With MACE-MPA-0 (machine-learned potential), we obtain for AgYAl (P63/mmc) a softest optical mode frequency at q = 0 (negative if unstable) of 45.40 cm⁻¹. Calculations on KZrO3 (C2/m) with MACE-MPA-0 (machine-learned potential) yield a softest optical mode frequency at q = 0 (negative if unstable) of 95.05 cm⁻¹. Calculations on MgMnNi4Au2N2 (I4/mmm) (under biaxial strain of -3% in the (100) plane, other dimensions fixed) with DFT (r2SCAN) (remark: not the ground state) yield a softest optical mode frequency at q = 0 (negative if unstable) of 74.64 cm⁻¹. With CAM-B3LYP, we obtain for Cu2CdGeS2Se2 (Fmm2) a softest optical mode frequency at q = 0 (negative if unstable) of 61.78 cm⁻¹. Calculations on RuIn3 (P42/mnm) (ε_biax = +2.4% in the (110) plane) with DFT-PBEsol yield a softest optical mode frequency at q = 0 (negative if unstable) of 44.44 cm⁻¹, a direction-averaged lattice contribution to the thermal conductivity at 300 K of 3.310 W/m-K, a 300 K lattice thermal conductivity (LTC) transverse to the c axis of 3.526 W/m-K, a κ_ph ∥ c at 300 K of 2.877 W/m-K and a directionally averaged lattice thermal conductivity at 300 K without isotope scattering of 3.321 W/m-K. Experimentally, unstrained RuIn3 (P42/mnm) has a thermal conductivity of 2 W/(m K) (polycrystal, 290 K, steady state). Experimentally, unstrained RuIn3 (P42/mnm) has a thermal conductivity of 5.5 W/(m K) (300 K, less the electrons' part, lattice part). With DFT-PBEsol, we obtain for HfCuAl (Immm) a softest optical mode frequency at q = 0 (negative if unstable) of -58.23 cm⁻¹. With HSE06+D3, we obtain for O (Cmcm) (at 1.5 GPa) a softest optical mode frequency at q = 0 (negative if unstable) of 85.93 cm⁻¹. Calculations on TaTi2C2N (P3m1) with MACE-MPA-0 (machine-learned potential) yield a softest optical mode frequency at q = 0 (negative if unstable) of 111.0 cm⁻¹. Calculations on GaAl3As3Sb (R3m) with DFT (r2SCAN) yield a softest optical mode frequency at q = 0 (negative if unstable) of 82.42 cm⁻¹, a direction-averaged lattice contribution to the thermal conductivity at 300 K of 38.44 W/m-K, a 300 K lattice thermal conductivity (LTC) transverse to the c axis of 36.96 W/m-K, a κ_ph ∥ c at 300 K of 41.39 W/m-K and a directionally averaged lattice thermal conductivity at 300 K without isotope scattering of 39.12 W/m-K. Calculations on BaCdAl (I4/mmm) with DFT-PBEsol yield a softest optical mode frequency at q = 0 (negative if unstable) of 69.33 cm⁻¹. Calculations on WMn2 (Fd-3m) with SevenNet-l3i5 (machine-learned potential) yield a softest optical mode frequency at q = 0 (negative if unstable) of 78.96 cm⁻¹. Calculations on rhombohedral Bi2Te3 with GFN1-xTB (tight binding) yield a softest optical mode frequency at q = 0 (negative if unstable) of 46.08 cm⁻¹. With DFT-PBEsol, we obtain for GeTiO3 (R-3) a softest optical mode frequency at q = 0 (negative if unstable) of 99.35 cm⁻¹, a direction-averaged lattice contribution to the thermal conductivity at 300 K of 9.680 W/m-K, a 300 K lattice thermal conductivity (LTC) transverse to the c axis of 14.17 W/m-K and a directionally averaged lattice thermal conductivity at 300 K without isotope scattering of 9.774 W/m-K. With PET-MAD-S 1.6 (machine-learned potential), we obtain for MgHgS2 (P3m1) a softest optical mode frequency at q = 0 (negative if unstable) of 24.74 cm⁻¹. With DFT-PBEsol, we obtain for LiFeF6 (R-3) (+1.8% shear, axes [0001] and [11-20]) a softest optical mode frequency at q = 0 (negative if unstable) of 80.66 cm⁻¹. Calculations on Ru2CuAl3 (Amm2) with DFT-PBEsol yield a softest optical mode frequency at q = 0 (negative if unstable) of 90.56 cm⁻¹.